Simulation summary

formula  space group  system  method  remark  max. atomic spin moment ms [Bohr magnetons]  observed
Li3V2CrO6  C2/m  -  DFT (r2SCAN)  -  2.810  -
La2FeAlO6  Pmmm  -  vdW-DF-C09  doubtful  2.147  -
Mn3BiO8  R-3m  -  DFT (r2SCAN)  -  2.826  -
cubic SRO  Pm-3m  -  HSE06+D3(BJ)-ATM  doubtful  1.123  SrRuO3 (Pnma): ordered moment = 1.4 μB (for Ru, neutron powder diffraction)
HfZrTi2Se8  Pmm2  -  PW91  -  0.376  -
CoBr2  -  sheet, on the lattice of CoCl2  hybrid DFT (HSE06)  -  2.626  -
Cu2ReBr6  -  sheet  DFT-LDA  -  1.693  -
Li5Mn3P4O16  Pm  -  PBE+U  -  4.600  -